DFT results

crystal & space group & case & observed & theory & remark & net magnetic moment μ [Bohr magnetons per atom] \\
\hline
hcp nickel & - & - & Ni (fcc, Fm-3m): saturation moment per atom 0.6 μB & r²SCAN & - & 0.7 \\
Hf₄FeZn₃ intermetallic & P4/mmm & spins ferromagnetic & - & DFT-LDA & - & 0.1 \\
NiGa2S4 & C2/m & - & - & LDA (VWN) & - & 0.0 \\
chromium cobalt gallium sulfide (Cr₄CoGaS₈) & F4̄3m & - & - & r²SCAN & - & 1.0 \\
FePd₃ intermetallic & P4/mmm & - & FePd3 (Cu3Au type, Pm-3m): saturation moment per atom 1 μB (approximate value) & GGA-PBEsol & - & 0.0 \\
strontium manganese nickel germanide (SrMnNiGe₂) & C2 & - & - & SOGGA & - & 0.6 \\
KCuPS₄ & I4̄ & - & - & mBEEF & - & 0.1 \\
sodium uranate(V) & Pm3̄m & - & - & PBEsol+U & - & 0.2 \\
B2 cobalt monosilicide & - & spins alternating (110) planes & - & GGA-PBEsol & - & 0.0 \\
Fe3GaCd2 & P4/mmm & - & - & HSE & - & 1.4 \\
Ti₂Co₃Mg₂ intermetallic & R3m & - & - & GGA-PBEsol & - & 0.2 \\
Mn2CoIn & F-43m & +1.2% biaxial strain in the (001) plane & unstrained Mn2CoIn (F-43m): saturation moment per atom 0.475 μB (polycrystal, 5 K, SQUID) & SOGGA & doubtful & 0.5 \\
beryllium manganese sulfide (BeMnS₂) & I4̄2d & - & - & LAK & - & 0.0 \\
Co₂Cu₃In₅ intermetallic & P3m1 & at 16 GPa & - & GGA-PBEsol & doubtful: the run may have ended in a false, metastable or unconverged electronic or spin state & 0.1 \\
C14H24CoN2O15P4 & C2/c & - & - & HSE & doubtful: the run may have ended in a false, metastable or unconverged electronic or spin state & 0.0 \\
BaV3O8 & P21/m & - & - & r²SCAN & - & 0.1 \\